With DFT (LDA), we obtain for WC-type VN [P-6m2] (+3% uniaxial strain along [1-100]) a volume per atom of 8 A^3/atom. Experimentally, unstrained VN (Fm-3m) has a volume of 8.77 Å³/atom (diffraction).
With PET-OMat-S+D3(BJ) (machine-learned potential), we obtain for HgTe [P3221] (-2% biaxial strain in the (0001) plane) a volume per atom of 30 A^3/atom. Experimentally, unstrained HgTe (F-43m) has a volume of 34.01 Å³/atom (diffraction).
With DFT (r2SCAN), we obtain for Hg2STe [P3m1] a volume per atom of 31 A^3/atom.
With MACE-MPA-0+D3(BJ) (machine-learned potential), we obtain for MgZn3O4 [No. 25] ((001) plane strained biaxially by -0.75%) a volume per atom of 12 A^3/atom.
With DFT (PBEsol), we obtain for bcc metallic silver a volume per atom of 17 A^3/atom. Measurements on Ag (Fm-3m) find a volume of 16.87 Å³/atom (diffraction).
Calculations on MoZrN2 [No. 194] with MACE-MPA-0 (machine-learned potential) yield a volume per atom of 11 A^3/atom.
With GFN1-xTB (tight binding), we obtain for CSi7 [No. 146] ((0001) plane strained biaxially by -0.8%) a volume per atom of 17 A^3/atom.
With DFT (PBE), we obtain for CsRbFe4As4 [Cmmm] a volume per atom of 22 A^3/atom.
Calculations on HgPbO3 [R32] with PET-OMAD-S (machine-learned potential) yield a volume per atom of 14 A^3/atom.
With vdW-DF-cx, we obtain for Ba2LaNbO6 [No. 12] (-1.5% [001] uniaxial strain) a volume per atom of 16 A^3/atom. Experimentally, unstrained Ba2LaNbO6 (C2/m) has a volume of 16.10 Å³/atom (diffraction).
With DFT (PBEsol), we obtain for zinc monosulfide [No. 156] a volume per atom of 19 A^3/atom. Experiment gives ZnS (4-layer polytype, P63mc) a volume of 19.81 Å³/atom (diffraction).
With DFT (PBEsol), we obtain for titanium monosilicide [No. 65] a volume per atom of 14 A^3/atom.